Simulation summary

When cesium strontium iodide [Cmcm] is calculated with DFT (r2SCAN), the modulus of rigidity is 6 GPa and the E-modulus is 16 GPa.
We ran r2SCAN+U on Ir8MgCu8Sr15O48 [P1] and found that its magnetic moment is 0.05 μB/atom.
We ran r2SCAN+rVV10 on BaK6Br8 [Fm-3m] and found that its magnetic moment is 0.00 μB/atom.
We ran DFT (r2SCAN) on beta-lithium metagallate and found that its atomic volume is 10.7 Å³ per atom. In experiments on it, the volume is 10.75 Å³/atom (diffraction).
We ran r2SCAN+D4 on ZrMo2O8 [C2/m] and found that its theoretical density is 3.93 g/cm^3 and its energy above the convex hull of competing phases is 14 meV atom⁻¹. Experiment gives ZrMo2O8 (monoclinic, C2/c) a density of 4.771 g/cm³ (powder, X-ray density, X-ray diffraction).
When NiWO4 [P2/c] is calculated with hybrid DFT (HSE06), the calculated min. direct gap is 4.02 eV and the calculated Eg (with SOC) is 3.89 eV. Experimentally, it has a band gap of 2.97 eV (wolframite). Experimentally, NiWO4 (P2/c) has a smallest direct gap of 3.0 eV (nanostructure, UV-Vis-NIR absorbance).
We ran r2SCAN+rVV10 on InHf4S8 [R-3m] and found that its lowest antisite pair formation energy is 2.96 eV.
We ran DFT (r2SCAN) on HoPr2Si2 [P4/mbm] and found that its bulk modulus B is 73 GPa.